Sm2SbO2 (I4/mmm): calculated and measured properties

### Lattice constant c
| source | value | notes |
|---|---|---|
| DFT (PBEsol) | 13.44 Å | calculated |
| expt. | 13.323 Å | single crystal, 293 K, single-crystal X-ray diffraction |

### Lattice constant a
| source | value | notes |
|---|---|---|
| DFT (PBEsol) | 3.874 Å | calculated |
| expt. | 3.922 Å | single crystal, 293 K, single-crystal X-ray diffraction |